DFT results

When Al4WTi [Amm2] is calculated with PBEsol, the lattice constant a is 4.023 Å, the lattice constant b is 3.819 Å, the lattice constant c is 11.86 Å, the density is 6.192 g/cm³, the mean distance to the nearest neighbour is 2.671 Å and the shortest distance between two atoms is 2.652 Å.

When a neutral Ga interstitial in θ-CuGa2 [P4/mmm] (24-atom cell) is calculated with PBE, the density of states within about 0.4 eV of the Fermi level is 0.267 states/eV per atom.

We ran rev-vdW-DF2 on a two-dimensional structure of ordered MoSe1.75S0.25 [R3m] (1 monolayer) (remark: doubtful) and found that its ionization potential is 5.6 eV.

We ran PBE on ZrCo3B2 [P6/mmm] and found that its density of states within about 0.4 eV of the Fermi level is 0.569 states/eV per atom.

When a (010)-oriented surface of Ta2O5 [Pmmn] (slab thickness = 13.1 Å) is calculated with PBEsol (remark: doubtful: it includes the strain energy of another functional's geometry), the surface energy is 0.9 J/m².

When a (110)-oriented surface of zinc-blende CdTe [F-43m] (slab thickness = 6.9 Å) is calculated with PBE, the electron affinity is 3.6 eV. Experimentally, CdTe (cubic, F-43m) has an electron affinity of 4.28 eV.

When a two-dimensional structure of Hf2S2TeSe is calculated with PBEsol, the lattice constant a is 3.683 Å, the mean distance to the nearest neighbour is 2.597 Å, the height between the outermost atoms is 3.285 Å, the mean distance from Te to its 3 nearest neighbours is 2.881 Å and the mean distance from Se to its 3 nearest neighbours is 2.655 Å.

We ran r2SCAN on a neutral Cu interstitial (Cu_i) in rhombohedral LaOF (24-atom host supercell) and found that its net spin moment of the cell is 1 μB and its largest spin moment on one atom is 0.219 μB.

We ran SevenNet-0 (machine-learned potential) on Nb2CO [P-6m2] and found that its elastic constant C44 is 71.32 GPa.

We ran optB88-vdW on a (101)-oriented surface of Cu2BaAs2 [I4/mmm] (slab thickness = 11.8 Å) and found that its density of states within about 0.2 eV of the Fermi level is 0.482 states/eV per atom.

We ran PBE+D3(BJ) on a sheet of Sb2Te3 [R-3m] (3 layers) (remark: doubtful: the gap is so narrow that the bands may be inverted) and found that its mean electron mass is 0.09 electron masses.

We ran RPBE on the (110) surface of PtCu2 [Immm] (10.9 Å film) and found that its density of states within about 0.2 eV of the Fermi level is 0.414 states/eV per atom.

We ran r²SCAN+D3(BJ) on a two-dimensional structure of Ga3In3Se5Te [Cm] (2-layer slab) and found that its mean distance to the nearest neighbour is 2.522 Å, its height between the outermost atoms is 13.66 Å and its mean spacing of the layers is 8.360 Å.

We ran PBEsol on PdPtGe2 [Pmc21] and found that its density of states within about 0.2 eV of the Fermi level is 0.246 states/eV per atom.

We ran PBE on KNbO3 [Pm] and found that its lattice constant a is 3.992 Å, its lattice constant b is 3.992 Å and its lattice constant c is 4.224 Å. In the lab, KNbO3 (Pm) shows a = 4.046 Å (nanostructure, 298 K, diffraction, on the paper's own axes).

When a (100)-oriented surface of TiWO4 [I-4m2] (slab thickness = 7.9 Å) is calculated with PBE, the work function is 3.9 eV.

When a two-dimensional structure of 1T-HfSe2 [P-3m1] (3-layer slab) is calculated with PBE0@PBE, the electron affinity is 4.4 eV.

We ran PBE0 on sulvanite-type Cu3TaSe4 [P-43m] and found that its calculated band gap is 3.3 eV. When it is measured, the band gap is 2.36 eV (powder, optical measurement).

We ran PBEsol on a (11-20)-oriented surface of Fe3Mn [R-3m] (slab thickness = 3.6 Å) (remark: doubtful) and found that its surface energy is 3.5 J/m².

When a (100)-oriented surface of D023 Al3Zr (slab thickness = 10.0 Å) is calculated with r2SCAN, the density of states within about 0.2 eV of the Fermi level is 0.374 states/eV per atom.

We ran PBEsol on Ge3Si3N8 [Pm] and found that its lattice constant a is 7.852 Å, its lattice constant b is 3.009 Å, its lattice constant c is 7.879 Å and its β of the conventional cell is 119.8 °.

We ran PBEsol on the (110) surface of NbTaMo2 [Fm-3m] (4.5 Å film) and found that its surface energy is 2.9 J/m².

When a substitutional Se impurity at the As site (Se_As) (next to 2 Al and 2 In) in AlIn2As3 [I-4m2] (1 out of 15) is calculated with PBE+D3, the calculated widest gap near the Fermi level is 0.356 eV and the calculated gap between filled and empty levels is 0.000 eV.

We ran LDA on CdMgSeS [Cm] and found that its volume is 25 Å³ per atom.